[MS2] CeWO4Cl (Pc): volume = 15.8 Å³ per atom; vs observed: volume 15.78 Å³/atom (298 K, diffraction)
[r²SCAN] zinc-blende CdTe, at the r2SCAN+rVV10 geometry (remark: of the electrons alone, at long wavelengths): refractive index = 2.74, birefringence = 0.000; vs observed: refractive index 2.74 (at 1550 nm)